How well do first-principles methods describe ZrBr3 (P63/mcm)?

### Formation energy
| source | value | notes |
|---|---|---|
| r²SCAN+rVV10 | -1.582 eV/atom | calculated |
| r²SCAN+D4 | -1.6 eV/atom | calculated |
| expt. | -636 kJ/mol, or -1.648 eV/atom | formation enthalpy, hexagonal, 298 K |
| expt. | -632 kJ/mol, or -1.64 eV/atom | formation enthalpy, hexagonal |

### Density
| source | value | notes |
|---|---|---|
| r²SCAN+rVV10 | 4.49 g/cm³ | calculated |
| r²SCAN+D4 | 4.34 g/cm³ | calculated |
| r²SCAN+D3(BJ) | 4.463 g/cm³ | calculated |
| expt. | 4.52 g/cm³ | hexagonal |

### Lattice constant c
| source | value | notes |
|---|---|---|
| r²SCAN+D3(BJ) | 6.204 Å | calculated |
| PBE+D3(BJ) | 6.176 Å | calculated |
| expt. | 6.299 Å | single crystal, X-ray diffraction |
| expt. | 6.32 Å | β-TiCl3 type, X-ray diffraction |
| expt. | 6.31 Å | hexagonal, X-ray powder diffraction |

### Lattice constant a
| source | value | notes |
|---|---|---|
| r²SCAN+D3(BJ) | 6.77 Å | calculated |
| PBE+D3(BJ) | 6.718 Å | calculated |
| expt. | 6.75 Å | hexagonal, X-ray powder diffraction |
| expt. | 6.747 Å | powder, Guinier X-ray diffraction |
| expt. | 6.728 Å | - |